At the RPBE level, sodium chloride shows a calculated smallest direct gap of 5.094 eV. When NaCl (Fm-3m) is measured, the band gap is 8.97 eV.
At the rev-vdW-DF2 level, CuMgO2 (P4mm, #99) shows a formation energy of -1.56 eV/atom.
According to DFT (PBEsol), GaB2Al3Sb6 (P31m, #157) has a volume of 25.0 Å³/atom.
At the rev-vdW-DF2 level, ordered Ge0.5Si2.5N4 (Pm, #6) (-2% equibiaxial strain in (010)) shows a calculated smallest direct gap of 4.125 eV.
At the MACE-MPA-0 (machine-learned potential) level, a 2D form of chromium(III) chloride (isotropic in-plane strain of +3%) shows a lowest optical phonon at the zone centre (negative if imaginary) of 95.10 cm⁻¹.
According to MACE-MPA-0 (machine-learned potential), ordered Ta0.5Nb0.5O2 (Cmmm, #65) has a volume of 12.1 Å³/atom.
At the PBE+D3(BJ) level, TaPtSe4 (C2/m) (at 1 GPa) shows a volume of 21.2 Å³/atom.
At the DFT (PBEsol) level, MoReTe4 (P-6m2) (at 1.5 GPa) shows a net magnetic moment of 0.00 μB/atom.
At the DFT (LDA) level, Al2ScYO6 (P-3m1, #164) shows a mean electron effective mass of 0.42 m_e.
At the DFT (PBE) level, Li2ZrWO6 (R3) (-4.5% biaxial strain in the (0001) plane) (remark: doubtful) shows a mean electron effective mass of 1.75 m_e.
At the DFT (PBEsol) level, cubic Laves phase Fe2Sc shows a density of states within about 0.2 eV of the Fermi level of 0.716 states/eV per atom, a spin polarisation near the Fermi level of 16.92 %, a shear modulus (Hill average) of 72.65 GPa, a Young's modulus (Hill average) of 188.7 GPa, an elastic constant C11 of 233.9 GPa and an elastic constant C12 of 117.5 GPa.
According to DFT (PBEsol), SnMg14Sb (Amm2, #38) (+1.2% equibiaxial strain in (001)) has a lattice constant a of 10.20 Å, a lattice constant b of 6.877 Å, a lattice constant c of 10.53 Å, a density of 2.611 g/cm³, a mean distance to the nearest neighbour of 3.122 Å and a shortest distance from Sn to its first shell of neighbours of 3.123 Å.
At the hybrid DFT (HSE06) level, PtZrSi (F-43m, #216) shows a calculated smallest direct gap of 2.608 eV.
According to PET-OMat-S (machine-learned potential), LiAu2 (P-3m1) (remark: without LO-TO splitting) has a highest zone-center phonon frequency of 402 cm-1.
At the PBE+D3(BJ) level, chalcopyrite silver aluminum selenide (-1.5% equibiaxial strain in (110)) shows a lowest optical phonon at the zone centre (negative if imaginary) of 10.65 cm⁻¹.
At the DFT (PBE) level, titanium aluminide (P-6m2, #187) (+0.8% equibiaxial strain in (11-20)) shows a volume of 16.8 Å³/atom.
According to DFT (PBEsol), a sheet of MgI2 (+0.8% uniaxial strain in its plane, at right angles to a shortest lattice vector) has an energy relative to the unstrained cell of 0.263 meV/atom and a uniaxial stress, positive in tension of 0.227 N/m.
At the DFT (PBE) level, Co3Ru (Cmc2_1, #36) shows a density of 9.992 g/cm³, a mean distance to the nearest neighbour of 2.491 Å, a lattice constant a of 8.144 Å, a lattice constant b of 5.105 Å, a lattice constant c of 4.442 Å and a mean distance from the Ru site to its 12 nearest neighbours of 2.542 Å.
According to DFT (PBE), ordered Mg0.5Zn0.5O (P3m1, #156) (under uniaxial strain of -2.4% in the [11-20] direction) has a lowest optical phonon at the zone centre (negative if imaginary) of 126.3 cm⁻¹ and a mean electronic relative permittivity of 3.755.
According to PET-OMat-S (machine-learned potential), chromia (R-3c, #167) ((0001) in-plane biaxial strain of +1%, no out-of-plane cell relaxation) has an energy relative to the unstrained cell of 2.973 meV/atom and a mean in-plane stress, positive in tension of 4.542 GPa.
At the DFT (LDA) level, ordered Sc0.875In0.125N (C2/m, #12) (under uniaxial strain of +0.75% in the [010] direction) shows a mean electron effective mass of 0.27 m_e.
At the DFT (PBEsol) level, AgCu3O2 (R-3m) (at 4 GPa) shows a volume of 13.2 Å³/atom.
At the PBE+D3(BJ) level, Mo3WSe3S3Te2 (Pm, #6) (+3% equibiaxial strain in (001)) shows a longest distance from Mo to its first shell of neighbours of 2.724 Å and a strain normal to the (001) plane of -1.199 %.
At the DFT (PBEsol) level, A15 AuNb3 (-3% [111] uniaxial strain, lateral dimensions fixed) shows an energy relative to the unstrained cell of 14.53 meV/atom and a uniaxial stress, positive in tension of -8.801 GPa.
At the DFT (LDA) level, ZrSSe (R3m) shows a volume of 22.2 Å³/atom.
According to PET-MAD-S 1.6 (machine-learned potential), GaBaAgF6 (P312, #149) has a formation energy of -2.97 eV/atom.
At the LAK level, SiGe (R-3m) shows a volume of 22.1 Å³/atom.
According to PET-OMat-S (machine-learned potential), GaLi4Ni5 (P4/m, #83) has a volume of 11.2 Å³/atom.
At the DFT (r2SCAN) level, stannite HgCu2SiTe4 (under uniaxial strain of -0.75% in the [110] direction) shows a calculated smallest direct gap of 0.328 eV.
At the DFT (PBE) level, cubic SrTiO3 (Pm-3m) shows a formation energy of -3.16 eV/atom. When it is measured, the formation enthalpy is -1653 kJ/mol (perovskite, galvanic cell measurements).
At the DFT (PBE) level, TiZr2HfO8 (Amm2, #38) (at 8 GPa) shows a longest distance from Zr to its first shell of neighbours of 2.066 Å and a change in volume of -4.487 %.
According to DFT (PBEsol), W4Mo3 (Fmm2) (-1% biaxial strain in the (001) plane) has a lattice constant a of 3.114 Å, a lattice constant b of 4.406 Å, a lattice constant c of 31.42 Å, a density of 15.77 g/cm³, a mean distance to the nearest neighbour of 2.698 Å and a shortest distance from Mo to its first shell of neighbours of 2.698 Å.